BEEF-vdW predicts that monoclinic Cs6AlSb3 (space group No. 11) (remark: doubtful: it includes the strain energy of another functional's geometry) has a ΔE_f of -0.43 eV/atom.
r2SCAN meta-GGA predicts that trigonal Cs2NaMnH6 (space group No. 164) has a ΔE_f of -0.23 eV/atom.
PET-OMat-S (machine-learned potential) predicts that Ni18Al4GaSi (space group I4/mmm) has a ΔE_f of -0.41 eV/atom.
r2SCAN meta-GGA predicts that orthorhombic HfSiC2 (space group No. 26) has a ΔE_f of -0.31 eV/atom.
r²SCAN-L predicts that orthorhombic CuGe2As3 (space group No. 44) (remark: doubtful: it includes the strain energy of another functional's geometry) has a ΔE_f of -0.04 eV/atom.
r2SCAN meta-GGA gives chalcopyrite BeSiAs2 a ΔE_f of -0.30 eV/atom.
r2SCAN meta-GGA gives orthorhombic BaSrCa2Zn2N4 (space group No. 38) a ΔE_f of -0.68 eV/atom.
r²SCAN+D3(BJ) predicts that orthorhombic PtPd2Cu (space group No. 63) has a ΔE_f of -0.06 eV/atom.
r2SCAN meta-GGA gives orthorhombic Ti8InPbSn2 (space group No. 44) a ΔE_f of -0.27 eV/atom.
optB88-vdW gives rhombohedral Pd3S2 (space group No. 155) (remark: doubtful: it includes the strain energy of another functional's geometry) a ΔE_f of -0.29 eV/atom.
HSE06 hybrid DFT predicts that orthorhombic NiBi3 (space group No. 62) (remark: doubtful: it includes the strain energy of another functional's geometry) has a ΔE_f of -0.03 eV/atom. Experiment gives NiBi3 (Pnma) a formation enthalpy of -8.001 kJ/mol, or -0.02073 eV/atom (298.15 K, solution calorimetry in liquid Bi).
MS-PBEl gives La2GaAl7 (space group P-4m2) a ΔE_f of -0.39 eV/atom.
SevenNet-0 (machine-learned potential) gives Ca10N4SeS3 (space group P1) a ΔE_f of -1.35 eV/atom.
vdW-DF-C09 predicts that orthorhombic Sc4Zn6SiGe (space group No. 42) has a ΔE_f of -0.57 eV/atom.
DFT (PBEsol) gives monoclinic La2YScO6 (space group No. 14) a ΔE_f of -3.60 eV/atom.
PET-OMat-S (machine-learned potential) gives tetragonal TiNb3Ni4 (space group No. 107) a ΔE_f of -0.21 eV/atom.
r2SCAN meta-GGA predicts that hexagonal KPbBi (space group No. 186) has a ΔE_f of -0.37 eV/atom.
DFT (PBEsol) gives triclinic La3YCu4S4Te4 (space group No. 1) a ΔE_f of -1.30 eV/atom.
SevenNet-0 (machine-learned potential) predicts that hexagonal Sc3MnAl3Si2 (space group No. 189) (remark: not the ground state) has a ΔE_f of -0.65 eV/atom.
DFT (PBEsol) gives hexagonal Sc3Ga4Ge2 (space group No. 189) a ΔE_f of -0.58 eV/atom.
WC gives LaY5P6 (space group C2/m) (remark: doubtful: it includes the strain energy of another functional's geometry) a ΔE_f of -1.68 eV/atom.
MACE-MPA-0 (machine-learned potential) predicts that cubic Y2FeAl6 (space group No. 225) has a ΔE_f of -0.46 eV/atom.
MACE-MPA-0 (machine-learned potential) gives tetragonal Fe4NiPt3 (space group No. 139) a ΔE_f of -0.18 eV/atom.
DFT (PBEsol) predicts that orthorhombic BiAlO3 (space group No. 54) has a ΔE_f of -2.18 eV/atom.
DFT (PBEsol) gives tetragonal LiNbWO6 (space group No. 113) a ΔE_f of -2.46 eV/atom.
DFT (PBEsol) gives TiNbGe (space group I4/mmm) a ΔE_f of -0.58 eV/atom.
PET-OMat-S (machine-learned potential) predicts that triclinic Cu4In2Al2S6TeSe (space group No. 1) has a ΔE_f of -0.57 eV/atom.
rev-vdW-DF2 gives trigonal TiMo3Se2Te6 (space group No. 156) a ΔE_f of -0.44 eV/atom.
DFT-LDA gives a 2D slab of hexagonal LaHBr2 (space group No. 194) (number of layers: 1) (remark: doubtful: it includes the strain energy of another functional's geometry) a ΔE_f of -1.86 eV/atom.
r²SCAN+D3(BJ)-ATM+SOC gives monoclinic BiSbSSe2 (space group No. 10) a ΔE_f of -0.32 eV/atom.
r2SCAN meta-GGA gives monoclinic In5Sn2 (space group No. 12) (remark: doubtful: it includes the strain energy of another functional's geometry) a ΔE_f of 0.07 eV/atom.
HSE06 hybrid DFT gives monoclinic PtNiZn3 (space group No. 15) (remark: doubtful: it includes the strain energy of another functional's geometry) a ΔE_f of -0.41 eV/atom.